Task: estimate the PET-MAD-S 1.6 (machine-learned potential) result for Ge3Si (P-4m2) (-1% biaxial strain in the (100) plane).
Answer: mean atomic volume 21.8 A^3/atom

Q: What does HSE06@PBE give for orthorhombic Na₅Cl₃Br₂ (Immm, no. 71)?
A: The computed minimum direct band gap is 5.489 eV.

Task: estimate the MACE-MPA-0 (machine-learned potential) result for tetragonal RhBiO₂S (P4mm, no. 99).
Answer: arithmetic mean of the Voigt and Reuss shear moduli 20.97 GPa, E_Hill 58.70 GPa, elastic stiffness coefficient c11 181.4 GPa, elastic stiffness coefficient c12 70.76 GPa, elastic stiffness coefficient c13 68.87 GPa and elastic stiffness coefficient c33 117.1 GPa

Q: What does MACE-MPA-0 (machine-learned potential) give for In6PAs5 (P3m1)?
A: The elastic stiffness coefficient c44 is 20.70 GPa.

Task: estimate the DFT (PBE) result for Zr5CoAl3 (P63/mcm).
Answer: magnetization M 0.00 μ_B/atom

Q: What does DFT (PBE) give for trigonal LiAgClBr (P3m1, no. 156) (under biaxial strain of +3% in the (101̄0) plane, other dimensions fixed)?
A: The ⟨d_NN⟩ is 2.583 Å, the d_min(Li–first shell) is 2.520 Å and the first-shell Li bond distance (max.) is 2.667 Å.

Q: What does DFT (PBEsol) give for ScCuOTe (Pmm2) (+3% biaxial strain in the (001) plane) (remark: without LO-TO splitting)?
A: The maximum zone-center phonon frequency (no LO-TO splitting) is 291 cm-1.

Task: estimate the PBE0@PBE result for orthorhombic Sb₂WO₆ (Aea2, no. 41).
Answer: computed VBM–CBM gap 2.85 eV
As measured, Sb2WO6 (P-1) has a band gap of 2.38 eV (nanostructure, UV-vis absorption edge of a suspension).

Q: What does PET-MAD-S 1.6 (machine-learned potential) give for tetragonal Sr₂Cs₅As₃ (I4/mmm, no. 139) (ε_biax = -0.75% in the (100) plane)?
A: The mean atomic volume is 41.8 A^3/atom.

Task: estimate the PET-MAD-S 1.6 (machine-learned potential) result for tetragonal MoTaC₂ (P4/mmm, no. 123).
Answer: elastic stiffness coefficient c44 75.58 GPa

Q: What does DFT (PBEsol) give for Sr2FeNbO6 (P4/mmm)?
A: The magnetization M is 0.37 μ_B/atom.

Task: estimate the DFT (r2SCAN) result for orthorhombic W₂NbTaO₈ (Cmm2, no. 35) (ε_biax = -1% in the (010) plane).
Answer: unit-cell parameter a 6.901 Å, cell parameter along the b axis 7.012 Å, c lattice constant 5.633 Å, mass per unit volume 9.377 g/cm³, ⟨d_NN⟩ 1.985 Å and d_min(O–first shell) 1.910 Å